{"formula": "Ba₃Hg₃Si₂O₈", "sg": "C2/m, monoclinic", "xc": "r²SCAN+rVV10", "volume [Å³/atom]": 20.9}
{"formula": "SrCu₂GeSe₄", "sg": "Ama2, orthorhombic", "xc": "HSE06", "volume [Å³/atom]": 24.1}
{"formula": "TlBiF4", "sg": "R-3m", "xc": "r²SCAN+rVV10", "volume [Å³/atom]": 18.0}
{"formula": "PbFeO₃", "sg": "I4mm, tetragonal", "xc": "r2SCAN", "volume [Å³/atom]": 12.1}
{"formula": "LaPt₂CdIn", "sg": "I4̄m2, tetragonal", "xc": "PBEsol", "volume [Å³/atom]": 21.7}
{"formula": "zinc-blende GaN", "xc": "r2SCAN", "volume [Å³/atom]": 11.4, "measured": "GaN (P63mc): volume 11.52 Å³/atom (diffraction)"}
{"formula": "GaGeP", "sg": "P3m1, trigonal", "xc": "r2SCAN", "volume [Å³/atom]": 21.2}
{"formula": "TaON", "sg": "I41md", "xc": "HSE06+D3", "volume [Å³/atom]": 12.8, "measured": "TaON (P21/c): volume 10.76 Å³/atom (diffraction)"}
{"formula": "FePTe", "sg": "P2₁/c, monoclinic", "xc": "r2SCAN", "volume [Å³/atom]": 16.6}
{"formula": "BaSnTe₂", "sg": "R3̄m, rhombohedral", "xc": "r²SCAN+rVV10", "volume [Å³/atom]": 37.6}
{"formula": "Li₂BaGeSe₄", "sg": "I4̄2m, tetragonal", "xc": "r2SCAN", "volume [Å³/atom]": 25.9}
{"formula": "BaHfN2", "sg": "P4/nmm", "xc": "HSE06", "volume [Å³/atom]": 17.9}